{"compound": "trigonal MgZn2F6", "space_group": "P-31m, no. 162", "system": "external pressure of 12 GPa", "method": "DFT-r2SCAN", "change in volume [%]": -8.928}
{"compound": "Zr2Ge", "space_group": "I4/mcm", "method": "HISS", "volume [Å³ per atom]": 20}
{"compound": "cubic YPtPdIn", "space_group": "F-43m, no. 216", "method": "PET-OMat-S (machine-learned potential)", "shear modulus (Hill average) [GPa]": 16.38, "Young's modulus (Hill average) [GPa]": 46.89, "elastic constant C11 [GPa]": 128.6, "elastic constant C12 [GPa]": 105.3, "elastic constant C44 [GPa]": 20.57, "Poisson's ratio (Hill average)": 0.431}
{"compound": "monoclinic Hf3S5Se", "space_group": "Cm, no. 8", "method": "rVV10", "hole mass (harmonic mean over directions) [m_e]": 0.636, "shear modulus (Hill average) [GPa]": 24.82, "Young's modulus (Hill average) [GPa]": 61.27, "Poisson's ratio (Hill average)": 0.234}
{"compound": "orthorhombic ordered ZnBr0.5Cl1.5", "space_group": "Fmm2, no. 42", "method": "rVV10", "mean electron mass [electron masses]": 0.33}
{"compound": "BaAgAl6", "space_group": "P4/mmm", "method": "HISS+SOC", "calculated band gap [eV]": 0.0}
{"compound": "cubic Pd3Zn", "space_group": "Pm-3m, no. 221", "method": "DFT-HSE06", "remark": "without LO-TO splitting", "top optical phonon [cm⁻¹]": 218}
{"compound": "hexagonal CsCdCl3", "space_group": "P63/mmc, no. 194", "method": "DFT-HSE06", "calculated band gap [eV]": 5.1, "measured": "CsCdCl3 (hexagonal perovskite, P63/mmc): optical gap 5.13 eV (nanostructure, diffuse reflectance UV-vis)"}
{"compound": "rhombohedral Li7TaO6", "space_group": "R3, no. 146", "system": "(0001) plane strained biaxially by -2.4%", "method": "DFT-r2SCAN", "lattice constant a [Å]": 5.384, "lattice constant c [Å]": 14.82, "density [g/cm³]": 4.359, "mean distance to the nearest neighbour [Å]": 1.880, "shortest distance from Ta to its first shell of neighbours [Å]": 1.983, "longest distance from Ta to its first shell of neighbours [Å]": 2.018}
{"compound": "monoclinic Fr3AtI2Br3Cl3", "space_group": "Cm, no. 8", "method": "r2SCAN+D3(BJ)-ATM", "remark": "doubtful: it includes the strain energy of another functional's geometry", "energy of formation [eV per atom]": -1.4}
{"compound": "orthorhombic ordered Sc0.625Ga0.375N", "space_group": "Pmmm, no. 47", "method": "OFR2", "energy of formation [eV per atom]": -1.4}
{"compound": "triclinic LiSe8", "space_group": "P-1, no. 2", "method": "r2SCAN+D3(BJ)", "lowest optical phonon at the zone centre (negative if imaginary) [cm⁻¹]": 27.36}
{"compound": "orthorhombic BaCaCdSe3", "space_group": "Cmcm, no. 63", "method": "DFT-PBEsol", "energy of formation [eV per atom]": -1.5}
{"compound": "rhombohedral Sr3Bi2Se4Te2", "space_group": "R-3m, no. 166", "system": "lattice fixed to that of Sr3Bi2S4Te2", "method": "DFT (LDA)", "calculated band gap [eV]": 0.7}
{"compound": "hexagonal TiZrSnC", "space_group": "P63mc, no. 186", "method": "rVV10", "energy of formation [eV per atom]": -0.7}
{"compound": "tetragonal Ti4NiAu", "space_group": "P4/mmm, no. 123", "method": "DFT-r2SCAN", "density [g/cm³]": 7.875, "mean distance to the nearest neighbour [Å]": 2.711, "lattice constant a [Å]": 2.995, "lattice constant c [Å]": 10.51, "mean distance from the Au site to its 12 nearest neighbours [Å]": 2.898}